{"formula": "ZnWO4", "sg": "P2/c", "case": "-2% biaxial strain in the (010) plane", "xc": "HSE06", "largest O–ligand distance in the first coordination shell [Å]": 2.132, "εzz (z normal to the (010) plane) [%]": 2.321}
{"formula": "hexagonal diamond elemental silicon", "measured": "Si (Fd-3m): volume 20.02 Å³/atom (diffraction)", "xc": "CHGNet 0.3.0 (machine-learned potential)", "cell volume per atom [Å^3/atom]": 20.3}